Simulation summary

Mn3Th2C2As2 (I4/mmm) was studied in r2SCAN, where its magnetization M equals 0.00 Bohr magnetons per atom.
Within r2SCAN, AuKTe (R3m) is found to have an E_f of -0.71 eV/atom.
Experiment gives CaAlH5 (P21/c) a volume of 10.15 Å³/atom (diffraction). Within PBE, CaAlH5 (calcium aluminum pentahydride) (C2/c) is found to have a mean atomic volume of 11.9 Å³/atom.
When BaB4O7 (monoclinic, P21/c) is measured, the density is 3.57 g/cm³ (single crystal). BaB4O7 (Pnma) was studied in r2SCAN, where its crystal density equals 4.55 g/cm3, its energy above the convex hull of competing phases equals -14 meV/atom and its cohesive energy per atom equals 6.70 eV/atom.
Be3Tc2B (P6_3/mmc) was studied in r2SCAN, where its mean atomic volume equals 9.2 Å³/atom.
Within HSE06, Ni3LiO4 (I4_122) is found to have an E_f of -1.44 eV/atom.
Na2Be4CP2 (I4/mmm) was studied in DD-RSH-CAM, where its theoretical DD-RSH-CAM Eg(min. direct) − Eg(fundamental) equals 0.00 eV.
LaAuAl (P-62m) was studied in r2SCAN, where its E_f equals -0.81 eV/atom.
Within r2SCAN+U, WVKBr6 (P312) is found to have a mean atomic volume of 32.8 Å³/atom.
Cu5NaS3 (P6_322) was studied in r2SCAN, where its magnetization M equals 0.00 Bohr magnetons per atom.
SnAu2Lu (Fm-3m) was studied in r2SCAN, where its magnetization M equals 0.00 Bohr magnetons per atom.
Within HSE06, MoRh2O6 (P4_2/mnm) is found to have a theoretical smallest direct gap of 0.75 eV.
Within r2SCAN, ZnNa2F6 (Fm-3m) is found to have a mean atomic volume of 12.2 Å³/atom.
MgCo6Si6 (P6/mmm) was studied in r2SCAN, where its occupied Co d-state mismatch relative to palladium equals 0.30 eV.
ordered Na0.5Li0.5F (R-3m) was studied in HSE06, where its theoretical energy band gap equals 9.62 eV.
BeLiSb (F-43m) was studied in r2SCAN, where its crystal density equals 4.48 g/cm3.